Simulation summary

* ordered Ba₀.₅Ca₀.₅ZrO₃ (space group P4/mmm, no. 123), on the lattice of SrCaZr2O6: HSE06@PBE calculated band gap 5.15 eV
* AgSnF₆ (space group P1̄, no. 2), -3% biaxial strain in the (001) plane: DFT (LDA) volume 13.0 Å³/atom [expt.: unstrained AgSnF6 (P-1): volume = 14.73 Å³/atom (diffraction)]
* ordered WS₁.₅Se₀.₅ (space group P3m1, no. 156), -1% biaxial strain in the (0001) plane: PBE+D3(BJ) lowest optical phonon at the zone centre (negative if imaginary) 29.22 cm⁻¹, mean electronic relative permittivity 12.03, long-wavelength refractive index (mean over directions) 3.469
* In3GaTe2Se2 (space group P3m1): PBE+D3(BJ) (remark: doubtful: the gap is so narrow that the bands may be inverted) hole mass (harmonic mean over directions) 0.079 m_e
* rock-salt erbium monoantimonide (space group Fm3̄m, no. 225), +2% biaxial strain in the (111) plane, other dimensions held: DFT (LDA) density of states within about 0.2 eV of the Fermi level 8.454 states/eV per atom, mean Fermi velocity 0.425 10⁵ m/s, spin polarisation near the Fermi level -94.26 %, largest spin moment on one atom 2.508 μB [expt.: unstrained ErSb (Fm-3m): ordered moment = 7 μB (for Er)]
* NaCuH₂O₂ (space group C2, no. 5): DFT (r2SCAN) electron effective mass 1.05 m_e
* CoNi4Si10 (space group Immm), -3% biaxial strain in the (100) plane: AM05 density of states within about 0.4 eV of the Fermi level 0.202 states/eV per atom
* Co₃Cu (space group I4/mmm, no. 139), +1.6% biaxial strain in the (110) plane: MEAM (force field) volume 11.6 Å³/atom